{"formula": "monoclinic SnSiGe8C2", "sg": "Cm", "case": "-0.8% biaxial strain in the (010) plane", "xc": "DFT (PBEsol)", "lattice parameter along the a axis [Å]": 19.73, "lattice parameter b [Å]": 3.814, "length of lattice vector c [Å]": 6.527, "mass density [g/cm^3]": 5.386, "mean NN distance [Å]": 2.200, "shortest Si–neighbor distance in the first coordination shell [Å]": 1.883}
{"formula": "trigonal MoVS2Se2", "sg": "P3m1", "xc": "LAK", "magnetization M [μB per atom]": 0.15}
{"formula": "hexagonal ReSTe", "sg": "P-6m2", "xc": "HSE06 hybrid DFT", "computed band gap Eg [eV]": 0.00}
{"formula": "monoclinic La3YO6", "sg": "Pm", "case": "-1.5% biaxial strain in the (001) plane", "xc": "DFT (PBEsol)", "cell volume per atom [A^3/atom]": 15.1}
{"formula": "orthorhombic Sb2CO5", "sg": "Imm2", "xc": "PBE+D3", "computed band gap Eg [eV]": 1.12}
{"formula": "La2O3", "sg": "P6/mmm", "xc": "DFT (PBE)", "remark": "doubtful: it includes the strain energy of another functional's geometry", "ΔE relative to Ia-3 [meV per atom]": 233.5}
{"formula": "cubic AgCd", "sg": "Pm-3m", "xc": "PET-OMAD-S (machine-learned potential)", "bulk modulus B [GPa]": 90}
{"formula": "rhombohedral InGaSe3", "sg": "R32", "xc": "r2SCAN meta-GGA", "mass density [g/cm^3]": 5.911, "mean NN distance [Å]": 2.622, "lattice parameter along the a axis [Å]": 6.733, "length of lattice vector c [Å]": 18.10, "average Se-site bond length (4 nearest neighbors) [Å]": 2.693}
{"formula": "orthorhombic NiGe", "sg": "Pnma", "case": "+2.4% uniaxial strain along [100]", "xc": "DFT (PBEsol)", "cell volume per atom [A^3/atom]": 13.2, "measured": "unstrained NiGe (Pnma): volume = 13.40 Å³/atom (diffraction)"}
{"formula": "tetragonal BaSr2Nb3O9", "sg": "P4/mmm", "case": "+0.8% biaxial strain in the (110) plane", "xc": "r2SCAN meta-GGA", "half-trace of the in-plane stress tensor (compression negative) [GPa]": 2.490}
{"formula": "rhombohedral Li2TaNbO6", "sg": "R3", "xc": "RPBE", "remark": "doubtful: it includes the strain energy of another functional's geometry", "formation energy per atom [eV atom⁻¹]": -2.51}
{"formula": "trigonal Cu2AuIn2", "sg": "P3m1", "case": "on the lattice of Ni2AuIn2", "xc": "DFT (PBEsol)", "mean NN distance [Å]": 2.549, "average Cu-site bond length (11 nearest neighbors) [Å]": 2.702}
{"formula": "gaspéite (NiCO3)", "case": "no spin", "xc": "DFT (PBEsol)", "computed band gap Eg [eV]": 0.00}
{"formula": "orthorhombic SnSi3O8", "sg": "Immm", "xc": "HSE06 hybrid DFT", "computed band gap Eg [eV]": 5.54}
{"formula": "orthorhombic Li2AgCl3", "sg": "Immm", "xc": "DFT (PBEsol)", "lattice parameter along the a axis [Å]": 3.672, "lattice parameter b [Å]": 5.237, "length of lattice vector c [Å]": 11.19, "mass density [g/cm^3]": 3.521, "mean NN distance [Å]": 2.543, "shortest Li–neighbor distance in the first coordination shell [Å]": 2.505}
{"formula": "PbY2ZrO6", "sg": "R32", "xc": "DFT (PBEsol)", "directional harmonic mean hole mass ⟨1/mh*⟩⁻¹ [m₀]": 2.888}
{"formula": "BaZrAl6", "sg": "P4/mmm", "xc": "PET-OMat-S (machine-learned potential)", "lowest optical phonon frequency at Γ (imaginary shown as negative) [cm⁻¹]": -105.9}
{"formula": "rhombohedral Al2SeS", "sg": "R3m", "case": "on the lattice of Ga2SeS", "xc": "PBE+D3(BJ)", "computed Eg (direct) [eV]": 2.048}
{"formula": "hexagonal NbMoSe4", "sg": "P-6m2", "xc": "DFT (PBE)", "mean density of states in a window of roughly ±0.2 eV centred on EF [states/eV per atom]": 0.461}
{"formula": "orthorhombic YB3O6", "sg": "Ibam", "xc": "r2SCAN meta-GGA", "electron effective mass m* [m₀]": 0.98}
{"formula": "rhombohedral SeICl", "sg": "R-3", "xc": "r2SCAN+rVV10", "electron effective mass m* [m₀]": 1.12}
{"formula": "NaCl-type LaTe", "case": "-1.5% biaxial strain in the (110) plane", "xc": "PET-OMat-S (machine-learned potential)", "strain energy [meV per atom]": 3.980, "half-trace of the in-plane stress tensor (compression negative) [GPa]": -1.302}
{"formula": "rhombohedral Al2NP", "sg": "R3m", "xc": "DFT (PBE)", "cell volume per atom [A^3/atom]": 15.3}
{"formula": "monoclinic HfZrTi4N6", "sg": "C2/m", "xc": "SevenNet-0 (machine-learned potential)", "modulus of rigidity (Hill average) [GPa]": 114.8, "Young's modulus (Voigt–Reuss–Hill average) [GPa]": 300.8, "isotropic Poisson ratio (VRH)": 0.310, "vL (polycrystal) [km s⁻¹]": 7.585, "polycrystalline transverse sound velocity [km s⁻¹]": 3.978, "Debye temperature ΘD from the average sound velocity [K]": 606.8}
{"formula": "cubic SrCaFeBiO6", "sg": "F-43m", "xc": "MACE-MPA-0 (machine-learned potential)", "cell volume per atom [A^3/atom]": 13.7}
{"formula": "trigonal Al6NP3Sb2", "sg": "P3m1", "xc": "DFT-LDA", "computed band gap Eg [eV]": 0.00}
{"formula": "fcc Cu", "xc": "rev-vdW-DF2", "bulk modulus B [GPa]": 149, "measured": "bulk modulus = 140 GPa (cold-drawn)"}
{"formula": "Pt2Al3", "sg": "P-3m1", "case": "at 10 GPa", "xc": "WC", "cell volume per atom [A^3/atom]": 15.3}
{"formula": "monoclinic Sn2GeSi3N8", "sg": "Pm", "case": "+1.2% biaxial strain in the (001) plane", "xc": "DFT (PBEsol)", "strain energy [meV per atom]": 2.571, "half-trace of the in-plane stress tensor (compression negative) [GPa]": 2.880}
{"formula": "rhombohedral RhPt", "sg": "R-3m", "xc": "PET-OMat-S (machine-learned potential)", "cell volume per atom [A^3/atom]": 14.8}
{"formula": "InS", "case": "ultrathin sheet, +1.5% uniaxial strain in its plane, at right angles to a shortest lattice vector", "xc": "rev-vdW-DF2", "remark": "without LO-TO splitting", "highest optical phonon frequency at Γ [cm⁻¹]": 281}
{"formula": "NbSi", "sg": "Cmmm", "xc": "r2SCAN meta-GGA", "lowest optical phonon frequency at Γ (imaginary shown as negative) [cm⁻¹]": -73.66}